Computed values

Compound; Symmetry; System; experimental value; Method; Remark; Result
Pt3B; P2221, orthorhombic; (010) surface; -; r²SCAN; -; surface formation energy 1.57 J m-2
GaAl4As3P2; Cmc21, orthorhombic; -; -; HSE06; -; V/N 21.9 Å³ per atom
KCu3O4; P4/mmm, tetragonal; -; -; r2SCAN+U+rVV10; -; "largest site-resolved magnetic moment 0.62 μ_B; magnetization 0.00 T; energy by which FM order is favored over the best competing order -192 meV per magnetic atom"
Sc4SiS2; Cmcm, orthorhombic; -; -; r²SCAN; -; "modulus of rigidity 52 GPa; elastic modulus (E) 132 GPa"
CoGe2; Cmce; dilute P solute; -; r²SCAN; -; "ΔH_sol(P) -0.45 eV; phosphorus solution energy E_sol at saturation 0.63 eV; volume change per P solute atom -3.1 Å^3; ΔH_sol(saturation) − ΔH_sol(elemental reference) 1.08 eV"
NaTh2S3; P-3m1, trigonal; (0001) surface; -; r²SCAN; -; work function 1.21 eV
zinc tin phosphide (ZnSnP2); C2, monoclinic; -; ZnSnP2 (chalcopyrite, I-42d): density = 4.527 g/cm³ (X-ray); r²SCAN; -; "density 4.51 g/cm^3; signed distance to the hull of all other phases (positive above) 14 meV/atom; atomization energy per atom 3.13 eV atom⁻¹"
nickel orthovanadate (Ni3V2O8); Cmce, orthorhombic; -; -; HSE06; the magnetic order is undecided; net magnetization 0.15 μB per atom
BiGaF8; C2/m, monoclinic; (001) surface; -; band alignment in G0W0 (on r2SCAN's bands); -; "E_vac − E_VBM at the G0W0 level 13.21 eV; G0W0 electron affinity of the most stable surface 6.31 eV"
HfNb3In10; Amm2, orthorhombic; -; -; r²SCAN; -; "density 8.64 g/cm^3; signed distance to the hull of all other phases (positive above) 1 meV/atom; atomization energy per atom 3.71 eV atom⁻¹; DOS(EF) 0.51 per eV per atom"
Nb5S8; P312, trigonal; (0001) surface; -; r2SCAN+rVV10; -; surface formation energy 0.23 J m-2
scrutinyite (lead dioxide); -; -; volume = 13.49 Å³/atom (diffraction); HSE06; -; V/N 13.5 Å³ per atom
Li2CdSiTe4; C2/m; -; -; HSE06+D3; -; V/N 26.2 Å³ per atom
silicon disulfide (SiS2); P21/c, monoclinic; -; -; HSE06; -; calculated Eg^dir 4.35 eV
ScSiTe3; P-1, triclinic; -; -; r2SCAN+rVV10; -; "density 4.87 g/cm^3; signed distance to the hull of all other phases (positive above) -31 meV/atom; atomization energy per atom 4.11 eV atom⁻¹"
Ac5Si3; P63/mcm, hexagonal; -; -; r²SCAN; the magnetic order is undecided; "largest site-resolved magnetic moment 0.06 μ_B; magnetization 0.03 T; absolute spin polarisation at the Fermi level 33 %; energy by which FM order is favored over the best competing order 1 meV per magnetic atom"
SrGa2Te4; I422, tetragonal; -; -; DD-r2SCANH with spin-orbit coupling; -; DD-r2SCANH minimum direct gap minus fundamental gap 0.55 eV
Sr4Ag3As4; P63/mmc, hexagonal; -; -; PBEsol; -; calculated band-gap energy 0.00 eV
sodium metaphosphate (NaPO3); I41/a, tetragonal; element: Na; -; r²SCAN; -; "sodium binding energy (weakest-bound atom) 6.10 eV; voltage to remove the most loosely bound sodium atom 6.10 V; negative of the relaxation volume of the lowest-energy Na vacancy -4.6 Å^3; change in total magnetization of the cell upon extraction of one sodium atom 1 μ_B; Na deintercalation onset voltage 6.10 V"
K2Ba3Sb3; P63/mcm, hexagonal; -; -; r2SCAN+rVV10; -; net magnetization 0.00 μB per atom
WMoAs4Te4; Pmma, orthorhombic; -; -; r2SCAN, without spin-orbit coupling, over all directions; -; CBM effective mass 0.53 m_0
Gd7Cu16HfO32; P1, triclinic; -; -; r2SCAN+U; -; V/N 11.0 Å³ per atom
Hf3TiO8; P-1, triclinic; -; -; r²SCAN; -; "modulus of rigidity 88 GPa; elastic modulus (E) 228 GPa"
Hf4Zr12C15; Im-3m, cubic; -; -; r²SCAN; -; "density 7.98 g/cm^3; signed distance to the hull of all other phases (positive above) 4 meV/atom; atomization energy per atom 7.72 eV atom⁻¹; DOS(EF) 0.13 per eV per atom"
Pb2HfO6; Pbcn, orthorhombic; -; -; HSE06; -; V/N 13.1 Å³ per atom
Na7Nb8O24; R3, rhombohedral; -; -; r²SCAN; -; V/N 12.3 Å³ per atom
K4Nb9O16; Fmm2, orthorhombic; -; -; r²SCAN; -; incompressibility 136 GPa
Lu6Y6Ni2CuGa3Ge6; Pm, monoclinic; (101) surface; -; RPBE; -; DFT-RPBE adsorption energy Ead of molecularly adsorbed N2 -1.63 eV
Zn9O8(OH)F; C2; (001) surface; -; HSE06, as a correction to r2SCAN+rVV10; -; "HSE06 ionization potential 6.59 eV; HSE06 electron affinity of the most stable surface 3.96 eV"
Y2MnIr2; Immm, orthorhombic; -; -; r²SCAN; -; net magnetization 0.00 μB per atom
Na4CuCl5; C2/m, monoclinic; -; -; r²SCAN; -; V/N 22.4 Å³ per atom
Cs2LiAlAs2; P-4m2, tetragonal; -; -; optB86b-vdW; -; net magnetization 0.00 μB per atom